- monoclinic C₆Br₄O₆Ru₂ (space group C2/m): r2SCAN+rVV10 atomic volume 19 A^3/atom
- Heusler NbCo2Al (space group Fm-3m): PET-OMat-S (machine-learned potential) atomic volume 13 A^3/atom
- tetragonal TaIr₃Al₂ (space group P4/mmm): HISS atomic volume 14 A^3/atom
- Rb2Ga2SiGe (space group P-6m2), +2% biaxial strain in the (0001) plane: SCAN atomic volume 31 A^3/atom
- orthorhombic BaCaAg₂Sn₂ (space group Imm2), (100)-plane biaxial strain: -0.75%: GGA-PBEsol atomic volume 26 A^3/atom
- trigonal CsNaPH (space group P3m1), under an applied pressure of 1 GPa: r²SCAN atomic volume 26 A^3/atom
- tetragonal MgBeSi₂As₄ (space group I-4): BEEF-vdW atomic volume 22 A^3/atom
- rhombohedral ZrNbP₂ (space group R3m): MACE-MPA-0 (machine-learned potential) atomic volume 17 A^3/atom
- rhombohedral ordered HgSe₀.₄Te₀.₆ (space group R3m): MS1 atomic volume 33 A^3/atom
- beta-elemental tin (space group I4₁/amd): optB88-vdW atomic volume 28 A^3/atom [observed: volume 27.05 Å³/atom (diffraction)]
- CdZn3Se3Te (space group R3m): LDA atomic volume 25 A^3/atom
- half-Heusler HfPtGe: LDA atomic volume 19 A^3/atom
- NiAs-type magnesium telluride, (11-20)-plane biaxial strain: -3%: LDA atomic volume 25 A^3/atom [observed: unstrained MgTe (P63mc): volume 33.00 Å³/atom (diffraction)]
- monoclinic MgCd₂HgSeTe₃ (space group Cm): r²SCAN atomic volume 33 A^3/atom
- cubic LiSr₄B₃N₆ (space group Im-3m): HSE atomic volume 15 A^3/atom [observed: volume 14.80 Å³/atom (diffraction)]
- rhombohedral rubidium hydrogen sulfide (space group R3m), under an applied pressure of 3 GPa: PET-OMat-S (machine-learned potential) atomic volume 23 A^3/atom
- trigonal lithium hexafluorostannate (space group P-31m): GGA-PBEsol atomic volume 11 A^3/atom
- WIr (space group P4/mmm): LDA atomic volume 15 A^3/atom [observed: WIr (Pmma): volume 14.78 Å³/atom (diffraction)]
- YVO4 (space group P2/c): GGA-PBEsol (remark: doubtful: it relaxed to a cell whose proportions differ from the given one's by over 8%) atomic volume 11 A^3/atom [observed: YVO4 (I41/amd): volume 13.28 Å³/atom (diffraction)]
- tetragonal P₃S₃O₂ (space group I4/mmm): MACE-MPA-0+D3(BJ) (machine-learned potential) atomic volume 15 A^3/atom
- orthorhombic NbWMo₂Si₈ (space group Pmmm): HSE atomic volume 14 A^3/atom
- monoclinic ZrZn₅ (space group P2/m): vdW-DF3-opt1 atomic volume 15 A^3/atom
- Ba3La (space group Cmmm): HSE atomic volume 57 A^3/atom
- cubic LiCu₃TiTe₄ (space group P-43m), (111)-plane biaxial strain: +1.5%: r²SCAN atomic volume 25 A^3/atom
- tetragonal AgNi₂AlO₄ (space group I-42m): r2SCAN+rVV10 atomic volume 11 A^3/atom
- orthorhombic ordered Ga₀.₄Al₀.₆As (space group Imm2): LDA atomic volume 22 A^3/atom
- tetragonal BaPd₂Au₄ (space group I4/mmm): GGA-PBEsol atomic volume 19 A^3/atom
- rocksalt hafnium mononitride, under uniaxial strain of +2.4% in the [111] direction: PET-MAD-S 1.6 (machine-learned potential) atomic volume 12 A^3/atom [observed: unstrained HfN (Fm-3m): volume 11.53 Å³/atom (diffraction)]
- tetragonal platinum monosulfide (space group P4₂/mmc), (110)-plane biaxial strain: -1.6%: GGA-PBEsol atomic volume 18 A^3/atom [observed: unstrained PtS (P42/mmc): volume 18.36 Å³/atom (diffraction)]
- tetragonal In₅GaAs₆ (space group P-4m2): SCAN+rVV10 atomic volume 27 A^3/atom
- hexagonal Sc₆CuP₂ (space group P-62m): LDA (remark: doubtful) atomic volume 18 A^3/atom
- BaRuAsO6 (space group P312): HSE (remark: not the ground state) atomic volume 14 A^3/atom